Compound & Symmetry & System & Theory & Remark & Result & measured \\
\hline
hexagonal MgS & P6$_{3}$mc & relaxed from P63mc & PBEsol & - & compression modulus 58 GPa & MgS (Fm-3m): bulk modulus 78.9 GPa (powder, high-pressure equation of state) \\
orthorhombic GaIn$_{5}$P$_{5}$Sb & Pmm2 & - & r2SCAN & doubtful & directionally averaged hole effective mass (harmonic mean) 0.150 m₀ & - \\
orthorhombic TiTa$_{3}$Be$_{8}$ & Fmmm & - & PET-OMat-S (machine-learned potential) & - & heat of formation -0.21 eV per atom & - \\
NaCl-type GaP & - & - & MACE-MPA-0 (machine-learned potential) & - & volume per atom 16.8 Å³/atom & GaP (F-43m): volume 20.24 Å³/atom (diffraction) \\